First-principles data

1. beta-sodium gallate: HSE06 hybrid DFT atomic volume 13 Å³/atom [experiment: volume 13.12 Å³/atom (diffraction)]
2. Mg6SeS5 (C2/m, no. 12): r2SCAN meta-GGA atomic volume 18 Å³/atom
3. CsLiZnSe2 (I-4m2, no. 119): r2SCAN meta-GGA atomic volume 26 Å³/atom
4. Lu(OH)2Cl (P21/m): rev-vdW-DF2 atomic volume 11 Å³/atom [experiment: volume 11.46 Å³/atom (140 K, diffraction)]
5. Ga2AlSb3 (I-4m2): r2SCAN+rVV10 atomic volume 29 Å³/atom
6. Ba2Ta3O9 (P-3m1, no. 164): r2SCAN meta-GGA atomic volume 14 Å³/atom
7. Sr2ZnAl3 (Cm): DFT (PBEsol) atomic volume 24 Å³/atom
8. B19 WIr (Pmma): DFT (PBEsol) atomic volume 15 Å³/atom [experiment: volume 14.78 Å³/atom (diffraction)]
9. delafossite LuAgO2 (R-3m, no. 166): r2SCANh atomic volume 16 Å³/atom
10. Ca3AlSb3 (Pnma, no. 62): r2SCAN meta-GGA atomic volume 30 Å³/atom
11. La2SnS5 (Pbam, no. 55): r2SCAN+rVV10 atomic volume 22 Å³/atom
12. In2GeTe (I-42d): HSE06+D3 atomic volume 31 Å³/atom